Simulation summary

We ran PBEsol on Cd4HgO5 [C2/m] (+3.6% biaxial strain in the (001) plane) (remark: doubtful: the average over energy may be far from the value at the Fermi level itself, and can even change the other way) and found that its density of states N(E) averaged over approximately EF ± 0.2 eV is 0.208 states/eV per atom.

When InCo2AsP [Fmm2] is calculated with LDA, the density of states N(E) averaged over approximately EF ± 0.2 eV is 0.667 states/eV per atom.

When LaYSbBi [R3m] is calculated with r2SCAN, the density of states N(E) averaged over approximately EF ± 0.2 eV is 0.106 states/eV per atom, the Voigt–Reuss–Hill shear modulus is 33.69 GPa, the Hill-averaged Young's modulus is 84.36 GPa, the c11 is 99.40 GPa, the c12 is 29.69 GPa and the c13 is 41.21 GPa.

We ran WC on WIrNi4 [F-43m] ((001) plane strained biaxially by -1.5%) and found that its density of states N(E) averaged over approximately EF ± 0.2 eV is 1.037 states/eV per atom.

When La3Zn2Ga2 [C2/m] is calculated with PBEsol, the density of states N(E) averaged over approximately EF ± 0.2 eV is 0.723 states/eV per atom.

Measurements on Cr2Te3 (trigonal, Cr-deficient NiAs-type, P-31c) find an ordered moment of 2.6 μB (for Cr, neutron diffraction). When Cr2Te3 [R-3] is calculated with PBEsol, the density of states N(E) averaged over approximately EF ± 0.2 eV is 0.342 states/eV per atom, the spin polarisation near the Fermi level is 69.95 % and the maximum local spin moment is 3.105 Bohr magnetons.

When Ag4Sn [C2/m] ((100) plane strained biaxially by +2.4%) is calculated with optB88-vdW, the density of states N(E) averaged over approximately EF ± 0.2 eV is 0.265 states/eV per atom.

We ran rev-vdW-DF2 on Sb3Se4 [R-3m] (-1.2% uniaxial strain along [11-20]) and found that its density of states N(E) averaged over approximately EF ± 0.2 eV is 0.446 states/eV per atom, its strain energy is -0.079 meV atom⁻¹ and its uniaxial tensile stress (negative in compression) is 0.070 GPa.

When Ge3C2 [I-4m2] (P = 2 GPa) is calculated with GFN1-xTB (tight binding), the density of states N(E) averaged over approximately EF ± 0.2 eV is 0.317 states/eV per atom.

When ZrTi2VC4 [C2/m] is calculated with r2SCAN, the density of states N(E) averaged over approximately EF ± 0.2 eV is 0.268 states/eV per atom.

When V3Se4Te2 [P3m1] is calculated with optB88-vdW, the density of states N(E) averaged over approximately EF ± 0.2 eV is 0.506 states/eV per atom, the spin polarisation near the Fermi level is -34.25 % and the maximum local spin moment is 1.093 Bohr magnetons.

When Au3Ni4 [C2/m] (in the unit cell of Rh3Ni4) is calculated with r2SCAN, the density of states N(E) averaged over approximately EF ± 0.2 eV is 1.130 states/eV per atom, the spin polarisation near the Fermi level is -71.19 % and the maximum local spin moment is 0.560 Bohr magnetons.

We ran PBEsol on La2CuAu3Sb4 [P-4m2] (remark: doubtful) and found that its density of states N(E) averaged over approximately EF ± 0.2 eV is 0.295 states/eV per atom.

When AuSi4P2 [C2/m] is calculated with r2SCAN, the density of states N(E) averaged over approximately EF ± 0.2 eV is 0.261 states/eV per atom.

When Pt4Ni [I4/mmm] is calculated with PBEsol, the density of states N(E) averaged over approximately EF ± 0.2 eV is 1.656 states/eV per atom and the maximum local spin moment is 0.617 Bohr magnetons.

When MgAu5P [P4/mmm] is calculated with OFR2, the density of states N(E) averaged over approximately EF ± 0.2 eV is 0.345 states/eV per atom.